Calculated properties

Formula  Space group  System  Theory  Result  expt.
BaMgF4 (barium magnesium fluoride)  Cmc2_1  -  HSE  calculated least direct gap 9.33 eV  optical gap 9.5 eV (absorption onset from transmission and excitation spectra)
Zr6ON  R32  interstitial Zn  r²SCAN  binding energy of one added Zn atom -1.69 eV; voltage for one added Zn atom -0.85 V; volume that one added Zn atom takes up 17.4 Å³; change of the cell's net moment with one Zn atom added 0.00 μB  -
(001) Sc3RuC4 surface  Immm  -  r2SCAN+rVV10  surface energy 2.14 J/m2  -
Bi7TiSb24S48  Cm  -  r2SCAN+rVV10  density 5.01 g/cm³; energy above competing phases 37 meV/atom; cohesive energy 3.32 eV/atom  -
(110) La2WN3 surface  Immm  -  r²SCAN  surface energy 1.19 J/m2  -
Ta2MoS6  Cm  -  r2SCAN+rVV10  net moment 0.00 μB/atom  -
Mg4Ag5In  P4/mmm  -  r²SCAN  volume 18.3 Å³/atom  -
TlRe6Se8Cl3  P-1  -  r2SCAN+rVV10  calculated band gap 1.65 eV  -
Ga2SiTe  I-42d  -  r2SCAN+rVV10  volume 25.5 Å³/atom  -
Li3Ni2SbO6  C2/m  -  r2SCAN+U  volume 9.3 Å³/atom  volume 9.40 Å³/atom (298 K, diffraction)
Sc2Zr  C2/m  -  r²SCAN  surface energy of the lowest termination of the easiest face 1.22 J/m²  -
Ti2Ni2Sn  P4_2/mnm  -  r²SCAN  net moment 0.00 μB/atom  -